Computed values

Ti₂Si₂CrC₅ (P3m1, no. 156) by PET-OMat-S (machine-learned potential) → average volume per atom 12 Å³/atom
indium(II) telluride (Pm3̄m, no. 221), at 1.5 GPa by PET-OMAD-S (machine-learned potential) → average volume per atom 26 Å³/atom; vs experiment: InTe (Fm-3m) at ambient pressure: volume 29.22 Å³/atom (diffraction)
LiNbRhTl (F-43m) by BLYP → average volume per atom 17 Å³/atom
Pb₂TiSnO₆ (Fm3̄m, no. 225) by DFT-PBEsol → average volume per atom 13 Å³/atom